Calculated properties

[HSE06] trigonal Zr3Hf5C8 (#156): density of electronic states g(E) within roughly 0.4 eV on either side of the Fermi level = 0.156 states/eV per atom
[rev-vdW-DF2] tetragonal dicobalt germanide(001) slab (#129), 5.8 Å thick film: net magnetic moment μ = 0.7 μB per atom
[HISS] rhombohedral AlGa4N2As3(11-20) slab (#160), 7.3 Å thick film: electron affinity = 3.5 eV
[MS2] In2GaV3C3Ge3, sheet (remark: doubtful: it includes the strain energy of another functional's geometry): alloy formation energy referenced to the corresponding InVCGe and GaVCGe sheets = -10.29 meV/atom
[r2SCAN] Ba2Au2Al6Si3 (I4mm), neutral Al vacancy (5-fold site), 26-atom cell, from the pure elements: formation energy E_f = 0.9 eV
[SCAN+rVV10] tetragonal PtSnO4(110) slab (#109), 11.6 Å thick film (remark: doubtful: it includes the strain energy of another functional's geometry): surface formation energy = 2.0 J m⁻²
[r2SCAN] trigonal Cs3ClBr2(10-10) slab (#164), 13.0 Å thick film: surface formation energy = 0.3 J m⁻²
[r²SCAN+rVV10] monoclinic FeV11 (#12), neutral vacant vanadium site (site 4 of 5), supercell of 24 atoms, under iron-rich conditions: formation energy E_f = 3.3 eV
[SOGGA11] monoclinic In3Au4Sb3Bi2 (#8), lead atom occupying a bismuth lattice site (next to 4 Au and 6 Sb), on 1 of 6 sublattice sites: density of electronic states g(E) within roughly 0.4 eV on either side of the Fermi level = 0.363 states/eV per atom
[PBEsol] Hf2Zr3C2N3 (I4/mmm) (remark: without LO-TO splitting): top zone-centre optical mode = 590 cm⁻¹
[PBEsol] MoTa2S5Se, neutral vacant selenium site in a sheet, 36-atom simulation cell, with respect to the elemental phases: formation energy E_f = 2.1 eV
[PET-MAD-S 1.6 (machine-learned potential)] orthorhombic Sn2In6Ag3Au5 (#25), neutral vacant indium site (site 2 of 4), 32-atom simulation cell, with respect to the elemental phases: formation energy E_f = 0.8 eV
[r²SCAN+D3(BJ)] monoclinic Ga3AlIn2Se6 (#8): ΔHf = -0.7 eV/atom
[PBEsol] tetragonal CuUSb2 (#129): V/N = 21 Å³ per atom
[PBEsol] monoclinic cadmium metatantalate (#12): ΔHf = -2.5 eV/atom
[PBEsol] monoclinic Mo3Zr2Si4 (#14): lowest zone-centre optic mode frequency (negative when imaginary) = 114.6 cm⁻¹
[r²SCAN+D3(BJ)] monoclinic CdCu2GeSSe3(010) slab (#8), 16.0 Å thick film: surface formation energy = 0.7 J m⁻²
[PBEsol] orthorhombic Cr2Mo4WTiC8 (#42): theoretical density = 8.713 g/cm³, mean NN distance = 2.112 Å, cell length a = 5.727 Å, b-axis length = 11.02 Å, unit-cell edge length c = 9.853 Å, average distance from W to its 6 nearest neighbors = 2.191 Å
[r2SCAN] monoclinic Al2Ag2SeS3 (#5): me* = 0.22 m_e
[r2SCAN] zirconium trisulfide, chlorine atom occupying a sulfur lattice site (3-fold site) in a sheet, 8.33% Cl substitution (remark: doubtful): vacuum work function = 5.9 eV
[PBEsol] orthorhombic NiFe5Hf6(001) slab (#71), 6.6 Å thick film: density of electronic states g(E) within roughly 0.2 eV on either side of the Fermi level = 1.133 states/eV per atom, spin polarization around the Fermi energy = -33.87 %, max. atomic spin moment ms = 0.843 μ_B
[HSE06] Li2MgZnN2 (R3m), (11-20) surface, 5.2 Å film: calculated direct gap Eg,dir = 1.711 eV
[HSE06] CaHfS3 (Pnma), (100) surface, 7.0 Å film: mean NN distance = 2.472 Å, slab thickness between the outermost nuclei = 5.911 Å, minimum atomic pair distance r_min = 2.347 Å
[r²SCAN+rVV10] monoclinic NiY2F8(110) slab (#12), 5.5 Å thick film: electron affinity = 2.1 eV
[PBEsol] tetragonal In4RhIr3 (#139), neutral vacant iridium site (8-fold site), 32-atom simulation cell, with respect to the elemental phases: formation energy E_f = -0.1 eV
[r²SCAN+D3(BJ)-ATM] monoclinic tungsten diarsenide (#12), nitrogen atom occupying an arsenic lattice site (6-fold site), on 1 of 24 sublattice sites: substitutional energy = 1.4 eV
[GAM] tetragonal RuMo4Nb5(110) slab (#123), 9.0 Å thick film (remark: doubtful: it includes the strain energy of another functional's geometry): surface formation energy = 3.0 J m⁻²
[r²SCAN+D3(BJ)-ATM] triclinic BiSrNO5 (#1), tin atom occupying a bismuth lattice site, on 1 of 4 sublattice sites: calculated largest energy gap near the Fermi level = 1.113 eV, calculated HOMO-LUMO energy gap ΔEHL = 1.113 eV
[WC] cubic AgLuCs2F6(110) slab (#225), 6.4 Å thick film: calculated band gap Eg = 3.2 eV
[PBEsol] AgAlO2 (Pna21), Cu substituting for Ag, 1 in 8: calculated largest energy gap near the Fermi level = 0.352 eV, calculated HOMO-LUMO energy gap ΔEHL = 0.352 eV [experiment: AgAlO2 (Pna21): optical gap = 2.8 eV (give or take 0.1, at an unstated temperature, by diffuse reflectance, on a powder)]
[PBEsol] monoclinic Al2GaCuRh2Hf3 (#8), germanium atom occupying an aluminum lattice site, on 1 of 6 sublattice sites: substitutional energy = 0.0 eV
[HSE06] orthorhombic AgCNS (#58), germanium atom occupying a nitrogen lattice site, on 1 of 8 sublattice sites: substitutional energy = 3.3 eV